First-principles data

| formula | symmetry | system | functional | remark | computed E_g [eV] | measured |
|---|---|---|---|---|---|---|
| tetragonal Ba2La2O5 | P4/mmm, tetragonal | - | HSE | - | 3.3 | - |
| rhombohedral Cd5Zn2Se3Te4 | R3m, rhombohedral | applied [1-100]–[11-20] shear of +2.25% | WC | doubtful: the gap is so narrow that the bands may be crossed or inverted | 0.1 | - |
| hexagonal HfVSi | P-62m, hexagonal | - | optPBE-vdW | - | 0.0 | - |
| rhombohedral Bi3InSe6 | R3m, rhombohedral | - | HSE06+D3(BJ) | - | 1.0 | Bi1.5In0.5Se3 (alloy, R-3m): band gap = 0.6 eV (film, optical) |
| orthorhombic AuS2Cl | C2221, orthorhombic | uniaxial strain ∥ [100]: +0.5% | DD-r2SCANH | - | 1.9 | - |
| orthorhombic Cs4Au2AsP | Amm2, orthorhombic | - | HSE | - | 1.4 | - |
| monoclinic Ag2CoAu9 | C2/m, monoclinic | - | r²SCAN | - | 0.0 | - |
| SrMgHg2In2 | P-3m1 | - | GGA-PBEsol | - | 0.0 | - |
| Ba3ZnTaNbO9 | P3m1 | - | GW (G0W0 from r2SCAN) | - | 4.8 | - |
| Ta2CoCu | I4/mmm | - | HSE | - | 0.0 | - |
| monoclinic PtRu2NiGe4 | Pm, monoclinic | - | r²SCAN | - | 0.0 | - |
| orthorhombic ScPtAuCu | Pmmm, orthorhombic | (001) biaxial strain, ε = +0.75% | HSE | - | 0.0 | - |